DFT results

Sc₂IrO₆ in P4₂/mnm by r²SCAN → volumetric mass density 5.98 g cm⁻³, energy relative to the most stable decomposition products 47 meV/atom, cohesive energy (E_coh) 6.00 eV atom⁻¹
AgAl3As2Te2 in P-4m2 by G0W0 with spin-orbit coupling → calculated VBM–CBM gap 1.8 eV
BaNiF₄ (barium nickel tetrafluoride) in Cmc2₁ by r2SCAN+U with the gap of HSE06, with independent particles → k_film(248 nm) 0.00, index of refraction of the film at 248 nm 1.63
Cu₇Ag in Fm-3m by r²SCAN → modulus of rigidity (G) 45 GPa, E-modulus 122 GPa
(111) sulvanite Cu₃NbTe₄ surface in P-43m by r2SCAN+rVV10 (remark: may be polar) → surface formation energy 0.7 J m-2
Mg₃₀MnNbO₃₂ in P4/mmm by r2SCAN+U → B_0 167 GPa
SrNb2O6 in P21/c by HSE → calculated VBM–CBM gap 4.6 eV; vs observed: band gap 4.18 eV (powder, UV-vis diffuse reflectance absorption edge)
HfTiAl in P63/mmc by GGA-PBEsol → B_0 120 GPa